PbSe$_2$O$_5$ (lead diselenite) (space group P2$_1$/c, monoclinic), -0.5% uniaxial strain along [010]; PBEsol; average volume per atom: 15.3 Å3/atom; vs experiment: unstrained PbSe2O5 (P21/c): volume 15.58 Å³/atom (295 K, diffraction)
alpha-bismuth; CHGNet 0.3.0 (machine-learned potential) (remark: doubtful: it relaxed to a cell whose proportions differ from the given one's by over 8%); average volume per atom: 35.3 Å3/atom; vs experiment: volume 35.38 Å³/atom (diffraction)
HgTe (mercury telluride) (space group P6$_3$/mmc, hexagonal); PBEsol (remark: doubtful: it relaxed to a cell whose proportions differ from the given one's by over 8%); average volume per atom: 33.6 Å3/atom; vs experiment: HgTe (F-43m): volume 33.50 Å³/atom (diffraction)
ScAuGe (space group P63mc), at 5 GPa; r2SCAN; average volume per atom: 17.9 Å3/atom; vs experiment: ScAuGe (P63mc) at ambient pressure: volume 18.34 Å³/atom (diffraction)
Ge$_2$BiGaTe$_5$ (space group P3m1, trigonal), +2% uniaxial strain along [1-100]; r2SCAN+rVV10; average volume per atom: 29.4 Å3/atom
SrCaTi2O6 (space group I-42m); PET-MAD-S 1.6+D3(BJ) (machine-learned potential); average volume per atom: 11.4 Å3/atom
ordered Hf$_{0.5}$Ti$_{0.5}$Si (space group Cmmm, orthorhombic), at 5 GPa; PBEsol; average volume per atom: 15.0 Å3/atom
TaAl (space group P4/mmm, tetragonal), +2% uniaxial strain along [001]; rSCAN; average volume per atom: 16.7 Å3/atom
Rb2PbCdCl6 (space group P4/mmm), at 3 GPa; PBEsol; average volume per atom: 29.0 Å3/atom
Y$_4$AlGaN$_6$ (space group Cm, monoclinic); PBE; average volume per atom: 15.6 Å3/atom
HfWO$_5$ (space group Pm, monoclinic), -2% biaxial strain in the (010) plane; PET-OMat-S (machine-learned potential); average volume per atom: 13.7 Å3/atom
Ga$_2$AlNAs$_2$ (space group P3m1, trigonal); MACE-MPA-0 (machine-learned potential); average volume per atom: 18.8 Å3/atom
hcp aluminum (space group P6$_3$/mmc, hexagonal); PBE; average volume per atom: 16.5 Å3/atom; vs experiment: Al (Fm-3m): volume 16.41 Å³/atom (diffraction)
Mg4Zn3O7 (space group R-3m), R-3m order with 29% unlike pairs; MACE-MPA-0 (machine-learned potential); average volume per atom: 9.9 Å3/atom
HfZrTi$_2$N$_2$ (space group P2$_1$, monoclinic), -2.4% biaxial strain in the (010) plane; PET-OMat-S (machine-learned potential); average volume per atom: 14.0 Å3/atom
AlGaO3 (space group R3c), +2% biaxial strain in the (11-20) plane; PBEsol; average volume per atom: 9.4 Å3/atom